Calculations on CdHgZn2S4 (space group I-42m) (+1% uniaxial deformation along [001]) with Stillinger-Weber (force field) yield a volume per atom of 22.3 Å^3/atom. With GGA-PBEsol, we obtain for Cd3HgSSe3 (space group P3m1) a volume per atom of 27.6 Å^3/atom. With HSE06+D3(BJ), we obtain for As2S2Se (space group R3m) a volume per atom of 19.9 Å^3/atom. Calculations on CsKIn2F6 (space group R3) (biaxially strained by +1.6% in the (10-10) plane) with r²SCAN yield a volume per atom of 19.9 Å^3/atom. With r²SCAN, we obtain for SrTaNO2 (space group P4mm) a volume per atom of 13.5 Å^3/atom. Calculations on Cd5Be3S7Te (space group Cm) (-1% uniaxial deformation along [010]) with GGA-PBEsol yield a volume per atom of 21.1 Å^3/atom. With rev-vdW-DF2, we obtain for 1T-HfS2 (space group P-3m1) a volume per atom of 21.9 Å^3/atom. Calculations on C15 NbCr2 (space group Fd-3m) (+2% uniaxial strain along [110]) with GGA-PBEsol yield a volume per atom of 13.6 Å^3/atom. As measured, unstrained NbCr2 (Fd-3m) has a volume of 14.13 Å³/atom (diffraction).